| crystal | space group | theory | remark | result | experiment |
|---|---|---|---|---|---|
| BaPd2O4 | I41/a, #88 | DFT-r2SCAN | - | max. atomic moment 0.44 μ_B; volume magnetization μ0M 0.23 T; modulus of the electron spin polarization P(EF) 91 %; energy gain of the FM state over the most stable alternative spin configuration 8 meV per magnetic atom | - |
| Nb12InSn3 | Pmmm, #47 | DFT-r2SCAN | the magnetic order is undecided | max. atomic moment 0.12 μ_B; volume magnetization μ0M 0.09 T; modulus of the electron spin polarization P(EF) 6 %; energy gain of the FM state over the most stable alternative spin configuration 2 meV per magnetic atom | - |
| FeGa2F9 | P-3m1, #164 | r2SCAN+rVV10 | - | max. atomic moment 4.05 μ_B; volume magnetization μ0M 0.00 T; energy gain of the FM state over the most stable alternative spin configuration -8 meV per magnetic atom | - |
| orthorhombic bismuth chromite | - | r2SCAN+rVV10 | - | max. atomic moment 2.36 μ_B; volume magnetization μ0M 0.00 T; energy gain of the FM state over the most stable alternative spin configuration -42 meV per magnetic atom | BiCrO3 (C2/c): saturation moment per atom = 0.01 μB (in a saturating field, approximate weak net moment of antiferromagnet, below 120 K); BiCrO3 (monoclinic distorted perovskite, C2/c): ordered moment = 2.55 μB (powder, for Cr, neutron diffraction) |
| PbV4O9 | P4/n, #85 | r2SCAN+U | - | max. atomic moment 0.70 μ_B; volume magnetization μ0M 0.00 T; energy gain of the FM state over the most stable alternative spin configuration -2 meV per magnetic atom | - |
| BaVN2 | P4/nmm, #129 | DFT-r2SCAN | - | max. atomic moment 0.65 μ_B; volume magnetization μ0M 0.00 T; energy gain of the FM state over the most stable alternative spin configuration -16 meV per magnetic atom | - |
| Mn6FeZnN2 | P4/mmm, #123 | DFT-r2SCAN | the magnetic order is undecided | max. atomic moment 3.91 μ_B; volume magnetization μ0M 0.00 T; modulus of the electron spin polarization P(EF) 0.00 %; energy gain of the FM state over the most stable alternative spin configuration -64 meV per magnetic atom | - |
| CoOs7 | P-6m2, #187 | DFT-r2SCAN | - | max. atomic moment 0.86 μ_B; volume magnetization μ0M 0.00 T; modulus of the electron spin polarization P(EF) 0.00 %; energy gain of the FM state over the most stable alternative spin configuration -7 meV per magnetic atom | - |
| Gd2NCl3 | P-1, #2 | DFT-r2SCAN | the magnetic order is undecided | max. atomic moment 6.84 μ_B; volume magnetization μ0M 0.00 T; energy gain of the FM state over the most stable alternative spin configuration -3 meV per magnetic atom | - |
| Ca3HfV12O32 | C2/m, #12 | r2SCAN+U | the magnetic order is undecided | max. atomic moment 1.41 μ_B; volume magnetization μ0M 0.11 T; energy gain of the FM state over the most stable alternative spin configuration 0.0 meV per magnetic atom | - |
| Zr4CoN2 | Cmcm, #63 | DFT-r2SCAN | - | max. atomic moment 0.94 μ_B; volume magnetization μ0M 0.00 T; modulus of the electron spin polarization P(EF) 0.00 %; energy gain of the FM state over the most stable alternative spin configuration -5 meV per magnetic atom | - |
| lepidocrocite (ferric oxyhydroxide) | Cmcm, #63 | r2SCAN+U | - | max. atomic moment 3.96 μ_B; volume magnetization μ0M 0.00 T; energy gain of the FM state over the most stable alternative spin configuration -110 meV per magnetic atom | FeO2H (Pnma): ordered moment = 3.64 μB (for Fe, at 65 K, by neutron diffraction, on a powder); FeO2H (goethite, Pnma): saturation magnetisation = 0.0025 T (weak moment from uncompensated spins at vacancies) |